First-principles data

Compound & Symmetry & System & Method & Remark & Result & experiment \\
\hline
AlCr$_2$Te$_4$ & #227 & - & phonons alone in PBEsol, with the spins held in order, at 300 K & - & phonon-limited electrical resistivity at 300 K 66.93 μΩ cm & - \\
zirconium thallium carbide & #166 & spin-orbit: if heavy & the Boltzmann equation for a metal (on r2SCAN's electron-phonon coupling, with PBEsol's spin-orbit correction) & - & phonon-limited electrical resistivity at 300 K 16.67 μΩ cm; phonon-limited resistivity at 300 K along the most conductive direction (r2SCAN, with any spin-orbit correction) 12.57 μΩ cm; resistivity anisotropy ρ$_{max}$/ρ$_{min}$ (r2SCAN, with any spin-orbit correction) 3.83; electron MFP at 300 K (r²SCAN, incl. SOC correction if any) 11.8 nm; Drude momentum relaxation time of electrons at 300 K in r2SCAN, with any spin-orbit coupling correction included 18.0 fs; r2SCAN square-wire resistivity ρ (w = 8 nm, T = 300 K, any SOC correction included) 23.9 μΩ cm & - \\
Mg$_2$HfN$_2$ & #164 & spin-orbit: if heavy & the Boltzmann equation for a metal (on r2SCAN's electron-phonon coupling, with PBEsol's spin-orbit correction) & - & phonon-limited electrical resistivity at 300 K 13.68 μΩ cm; phonon-limited resistivity at 300 K along the most conductive direction (r2SCAN, with any spin-orbit correction) 9.47 μΩ cm; resistivity anisotropy ρ$_{max}$/ρ$_{min}$ (r2SCAN, with any spin-orbit correction) 13.20; electron MFP at 300 K (r²SCAN, incl. SOC correction if any) 18.2 nm; Drude momentum relaxation time of electrons at 300 K in r2SCAN, with any spin-orbit coupling correction included 22.8 fs; r2SCAN square-wire resistivity ρ (w = 8 nm, T = 300 K, any SOC correction included) 22.0 μΩ cm & - \\
Sc$_2$MgB$_6$ & #191 & spin-orbit: if heavy & phonons alone in r2SCAN, at 300 K & - & phonon-limited electrical resistivity at 300 K 13.68 μΩ cm; electron MFP at 300 K (r²SCAN, incl. SOC correction if any) 14.1 nm & - \\
ScMnPd$_2$ & #123 & - & phonons alone in PBEsol, with the spins held in order, at 300 K & relaxed again into space group Pmmm & phonon-limited electrical resistivity at 300 K 15.58 μΩ cm; mean free path of conduction electrons at 300 K limited by lattice vibrations alone 9.8 nm & - \\
Li$_3$MgPd$_4$Be$_{16}$ & #215 & spin-orbit: if heavy & phonons alone in r2SCAN, at 300 K & - & phonon-limited electrical resistivity at 300 K 11.81 μΩ cm; electron MFP at 300 K (r²SCAN, incl. SOC correction if any) 11.9 nm & - \\
Li$_4$Zn$_2$GaAl & #115 & spin-orbit: if heavy & phonons alone in r2SCAN, at 300 K & - & phonon-limited electrical resistivity at 300 K 7.16 μΩ cm; electron MFP at 300 K (r²SCAN, incl. SOC correction if any) 16.0 nm & - \\
Sc$_7$B$_8$O$_3$ & #164 & spin-orbit: if heavy & phonons alone in r2SCAN, at 300 K & - & phonon-limited electrical resistivity at 300 K 23.50 μΩ cm; electron MFP at 300 K (r²SCAN, incl. SOC correction if any) 10.2 nm & - \\
TaNbWMo & #216 & spin-orbit: if heavy & the Boltzmann equation for a metal (on r2SCAN's electron-phonon coupling, with PBEsol's spin-orbit correction) & - & phonon-limited electrical resistivity at 300 K 5.13 μΩ cm; phonon-limited resistivity at 300 K along the most conductive direction (r2SCAN, with any spin-orbit correction) 5.13 μΩ cm; resistivity anisotropy ρ$_{max}$/ρ$_{min}$ (r2SCAN, with any spin-orbit correction) 1.00; electron MFP at 300 K (r²SCAN, incl. SOC correction if any) 15.0 nm; Drude momentum relaxation time of electrons at 300 K in r2SCAN, with any spin-orbit coupling correction included 15.7 fs; r2SCAN square-wire resistivity ρ (w = 8 nm, T = 300 K, any SOC correction included) 14.6 μΩ cm & - \\
CoNi6Zn & Fm-3m & - & phonons alone in PBEsol, with the spins held in order, at 300 K & - & phonon-limited electrical resistivity at 300 K 3.77 μΩ cm; mean free path of conduction electrons at 300 K limited by lattice vibrations alone 36.7 nm & - \\
ZrTaMn$_2$Ni$_4$Sb$_4$ & #82 & - & phonons alone in PBEsol, with the spins held in order, at 300 K & - & phonon-limited electrical resistivity at 300 K 48.92 μΩ cm; mean free path of conduction electrons at 300 K limited by lattice vibrations alone 8.0 nm & - \\
Sc2HfN3 & P-3m1 & spin-orbit: if heavy & the Boltzmann equation for a metal (on r2SCAN's electron-phonon coupling, with PBEsol's spin-orbit correction) & - & phonon-limited electrical resistivity at 300 K 13.27 μΩ cm; phonon-limited resistivity at 300 K along the most conductive direction (r2SCAN, with any spin-orbit correction) 12.04 μΩ cm; resistivity anisotropy ρ$_{max}$/ρ$_{min}$ (r2SCAN, with any spin-orbit correction) 1.38; electron MFP at 300 K (r²SCAN, incl. SOC correction if any) 11.7 nm; Drude momentum relaxation time of electrons at 300 K in r2SCAN, with any spin-orbit coupling correction included 12.9 fs; r2SCAN square-wire resistivity ρ (w = 8 nm, T = 300 K, any SOC correction included) 28.8 μΩ cm & - \\
ScTi$_2$Ru$_3$ & #123 & spin-orbit: if heavy & phonons alone in r2SCAN, at 300 K & - & phonon-limited electrical resistivity at 300 K 4.85 μΩ cm; electron MFP at 300 K (r²SCAN, incl. SOC correction if any) 30.0 nm & - \\
Zr$_5$AlSi$_2$N & #15 & spin-orbit: if heavy & phonons alone in r2SCAN, at 300 K & - & phonon-limited electrical resistivity at 300 K 115.37 μΩ cm; electron mean free path at 300 K 3.2 nm & - \\
K3O & P63/mcm & spin-orbit: if heavy & phonons alone in r2SCAN, at 300 K & - & phonon-limited electrical resistivity at 300 K 33.46 μΩ cm; electron MFP at 300 K (r²SCAN, incl. SOC correction if any) 15.9 nm & - \\
FeNiPtCu & #47 & - & phonons alone in PBEsol, with the spins held in order, at 300 K & - & phonon-limited electrical resistivity at 300 K 3.82 μΩ cm; mean free path of conduction electrons at 300 K limited by lattice vibrations alone 44.0 nm & - \\
Zr$_6$Al$_3$BC$_7$ & #160 & spin-orbit: if heavy & phonons alone in r2SCAN, at 300 K & - & phonon-limited electrical resistivity at 300 K 33.37 μΩ cm; electron MFP at 300 K (r²SCAN, incl. SOC correction if any) 12.6 nm & - \\
ZrTi$_3$C$_4$ & #166 & spin-orbit: if heavy & phonons alone in r2SCAN, at 300 K & - & phonon-limited electrical resistivity at 300 K 14.34 μΩ cm; electron MFP at 300 K (r²SCAN, incl. SOC correction if any) 19.7 nm & - \\
K2WMo2ReO12 & R-3m & spin-orbit: if heavy & the Boltzmann equation for a metal (on r2SCAN's electron-phonon coupling, with PBEsol's spin-orbit correction) & - & phonon-limited electrical resistivity at 300 K 16.13 μΩ cm; phonon-limited resistivity at 300 K along the most conductive direction (r2SCAN, with any spin-orbit correction) 11.62 μΩ cm; resistivity anisotropy ρ$_{max}$/ρ$_{min}$ (r2SCAN, with any spin-orbit correction) 6.16; electron MFP at 300 K (r²SCAN, incl. SOC correction if any) 18.1 nm; Drude momentum relaxation time of electrons at 300 K in r2SCAN, with any spin-orbit coupling correction included 25.0 fs; r2SCAN square-wire resistivity ρ (w = 8 nm, T = 300 K, any SOC correction included) 29.6 μΩ cm & - \\
Sc$_6$C$_2$O$_2$N & #164 & spin-orbit: if heavy & phonons alone in r2SCAN, at 300 K & - & phonon-limited electrical resistivity at 300 K 28.85 μΩ cm; electron MFP at 300 K (r²SCAN, incl. SOC correction if any) 8.7 nm & - \\
TaRu$_2$ & #62 & spin-orbit: if heavy & the Boltzmann equation for a metal (on r2SCAN's electron-phonon coupling, with PBEsol's spin-orbit correction) & - & phonon-limited electrical resistivity at 300 K 40.80 μΩ cm; phonon-limited resistivity at 300 K along the most conductive direction (r2SCAN, with any spin-orbit correction) 32.32 μΩ cm; resistivity anisotropy ρ$_{max}$/ρ$_{min}$ (r2SCAN, with any spin-orbit correction) 2.36; electron mean free path at 300 K 4.1 nm; Drude momentum relaxation time of electrons at 300 K in r2SCAN, with any spin-orbit coupling correction included 9.8 fs; r2SCAN square-wire resistivity ρ (w = 8 nm, T = 300 K, any SOC correction included) 43.0 μΩ cm & - \\
LiZr$_2$ON$_2$ & #139 & spin-orbit: if heavy & phonons alone in r2SCAN, at 300 K & - & phonon-limited electrical resistivity at 300 K 28.82 μΩ cm; electron MFP at 300 K (r²SCAN, incl. SOC correction if any) 5.1 nm & - \\
NbSiAs & #129 & spin-orbit: if heavy & phonons alone in r2SCAN, at 300 K & - & phonon-limited electrical resistivity at 300 K 41.03 μΩ cm; electron MFP at 300 K (r²SCAN, incl. SOC correction if any) 13.3 nm & resistivity = 410 μΩ cm (300 K) \\
YNiSi$_2$ & #63 & spin-orbit: if heavy & phonons alone in r2SCAN, at 300 K & - & phonon-limited electrical resistivity at 300 K 18.07 μΩ cm; electron MFP at 300 K (r²SCAN, incl. SOC correction if any) 8.6 nm & - \\
FeCoNi$_2$ & #123 & - & phonons alone in PBEsol, with the spins held in order, at 300 K & - & phonon-limited electrical resistivity at 300 K 2.09 μΩ cm; mean free path of conduction electrons at 300 K limited by lattice vibrations alone 67.5 nm & - \\
Ni4GeSi3 & Pm & spin-orbit: if heavy & phonons alone in r2SCAN, at 300 K & - & phonon-limited electrical resistivity at 300 K 9.77 μΩ cm; electron MFP at 300 K (r²SCAN, incl. SOC correction if any) 13.8 nm & - \\
Co$_2$Pt & #63 & - & phonons alone in PBEsol, with the spins held in order, at 300 K & - & phonon-limited electrical resistivity at 300 K 4.05 μΩ cm; mean free path of conduction electrons at 300 K limited by lattice vibrations alone 47.2 nm & - \\
CoRhAl6 & P31m & spin-orbit: if heavy & phonons alone in r2SCAN, at 300 K & - & phonon-limited electrical resistivity at 300 K 17.79 μΩ cm; electron MFP at 300 K (r²SCAN, incl. SOC correction if any) 21.4 nm & - \\
CoNi$_6$Pd & #225 & - & phonons alone in PBEsol, with the spins held in order, at 300 K & - & phonon-limited electrical resistivity at 300 K 2.37 μΩ cm; mean free path of conduction electrons at 300 K limited by lattice vibrations alone 62.3 nm & - \\
Ni$_4$Si$_3$P & #6 & spin-orbit: if heavy & phonons alone in r2SCAN, at 300 K & - & phonon-limited electrical resistivity at 300 K 17.11 μΩ cm; electron MFP at 300 K (r²SCAN, incl. SOC correction if any) 8.0 nm & - \\
Sc$_3$MgB$_8$ & #191 & spin-orbit: if heavy & phonons alone in r2SCAN, at 300 K & - & phonon-limited electrical resistivity at 300 K 11.32 μΩ cm; electron MFP at 300 K (r²SCAN, incl. SOC correction if any) 14.4 nm & - \\
LuHfN2 & R-3m & spin-orbit: if heavy & the Boltzmann equation for a metal (on r2SCAN's electron-phonon coupling, with PBEsol's spin-orbit correction) & - & phonon-limited electrical resistivity at 300 K 11.95 μΩ cm; phonon-limited resistivity at 300 K along the most conductive direction (r2SCAN, with any spin-orbit correction) 11.36 μΩ cm; resistivity anisotropy ρ$_{max}$/ρ$_{min}$ (r2SCAN, with any spin-orbit correction) 1.08; electron MFP at 300 K (r²SCAN, incl. SOC correction if any) 9.6 nm; Drude momentum relaxation time of electrons at 300 K in r2SCAN, with any spin-orbit coupling correction included 9.1 fs; r2SCAN square-wire resistivity ρ (w = 8 nm, T = 300 K, any SOC correction included) 26.4 μΩ cm & - \\